Computed values

Within DFT-LDA, the (11-20) surface of wurtzite InAs (P63mc) (6.5 Å film) is found to have an E_vac − E_CBM of 4.34 eV. Measurements on InAs (F-43m) find an electron affinity of 4.9 eV.

the ordered Sn₀.₂₅Si₀.₂₅Ge₀.₅(11-20) surface (R3m) (H-passivated thin film, t = 8.2 Å) was studied in PBE+D3(BJ), where its E_vac − E_CBM equals 3.49 eV.

Fe₂PtPd (Pmmm) was studied in revPBE, where its density of states N(E) averaged over approximately E_F ± 0.2 eV equals 0.626 states/eV per atom, its spin polarization near the Fermi level equals -47.13 % and its maximum local spin moment equals 2.906 μ_B.

Within PBE+D3(BJ), nickel selenide (P4/nmm) is found to have a lattice parameter a of 3.595 angstrom, a lattice constant c of 5.161 angstrom, a ρ_calc of 6.853 g/cm^3, an average nearest-neighbour interatomic distance of 2.356 angstrom and an average layer-to-layer distance of 5.161 angstrom. In the lab, NiSe (phase not stated) shows a density of 7.2 g/cm³ (300 K).